Simulation summary

Crystal & Space group & System & Functional & Remark & Theoretical minimum direct energy gap [eV] & experiment \\
\hline
CaCo2O4 & Pnma & - & DFT-PBE & - & 0.628 & - \\
F7 Rb3 Ti1 & #127 & - & DFT-PBE & - & 3.116 & - \\
Br6 Pb1 Ti1 & - & two-dimensional crystal, +0.8% uniaxial strain along the shortest lattice vector & GLLB-SC & - & 2.440 & - \\
half-Heusler ZrCoBi & - & ε = -1.5% along [001], all other strain components zero & DFT-PBE & - & 1.747 & - \\
O2 Sn1 & #141 & in the TiO2 lattice & DFT-HSE06 & - & 5.726 & O2 Sn1 (P42/mnm): band gap 3.6 eV (n-type) \\
Cd1 Mg1 S3 Zn1 & #156 & - & HSE06@PBE & - & 2.626 & - \\
Ba4PbTi5O15 & P4/mmm & - & r²SCAN+rVV10 & - & 2.377 & - \\
Al6N3PAs2 & Cm & -3% uniaxial strain along [001] & DFT-PBEsol & doubtful: the gap is so narrow that the bands may be crossed or inverted & 0.190 & - \\
Rb4 S4 Sn1 & #215 & - & PBE0@PBE & - & 3.916 & - \\
ordered Mg0.5Cd0.5Se0.25Te0.75 & #38 & - & DFT-PBE & - & 1.115 & - \\
Mo1 Na2 O6 Sn1 & #148 & - & PBE0@PBE & - & 5.064 & - \\
Mg6 O5 S1 & #10 & [010] axis strained uniaxially by -1.5% & HSE06@PBE & - & 3.051 & - \\
Bi2 Cl1 O4 Y1 & #123 & +0.75% equibiaxial strain in (110) & PBE0@PBE & - & 3.469 & - \\
In2 O3 & #12 & - & DFT-PBEsol & - & 0.895 & In2 O3 (bixbyite, Ia-3): optical gap 3.71 eV \\
quartz (SiO2) & #154 & -1.2% equibiaxial strain in (0001) & HSE06@PBE & - & 7.885 & unstrained SiO2 (P42/mnm): optical gap 8.75 eV (single crystal, 290 K, optical absorption threshold) \\
Ag3 Br2 Cl2 Li1 & #99 & - & PBE0@PBE & - & 4.689 & - \\
ordered Hf0.5Zr0.5S2 & #164 & ε = -4.5% along [1-100], all other strain components zero & HSE06@PBE & - & 2.252 & - \\
Cl2 H1 Na1 Zn1 & #47 & at p = 5 GPa & HSE06@PBE & - & 4.785 & - \\
Bi1 Ge1 Sb3 Te7 & #156 & +1.5% equibiaxial strain in (0001) & PBE0@PBE & doubtful: the step to a band edge, which was taken from another method's bands, may not hold here & 0.709 & - \\
GaAl2N3 & Immm & -2% biaxial strain in the (001) plane & DFT-PBE & - & 2.580 & GaAl2N3 (alloy, P63mc): band gap 4.87 eV (film, optical transmittance and reflectance) \\
Hf4 Pt1 S8 Se1 Te1 & - & two-dimensional crystal, in-plane strain: +2.25%, biaxial & DFT-PBE & - & 0.456 & - \\
Ga3 N1 P2 & #36 & - & DFT-PBE & - & 1.773 & - \\
orthorhombic BaTiO3 & - & [001] axis strained uniaxially by -1.5% & GW (G₀W₀@PBEsol) & - & 3.927 & unstrained BaTiO3 (tetragonal, P4mm): smallest direct gap 3.13 eV (single crystal, 298 K, from k^2 extrapolation, optical absorption edge) \\
Ag1 Br2 K1 & #164 & - & HSE06@PBE & - & 3.680 & - \\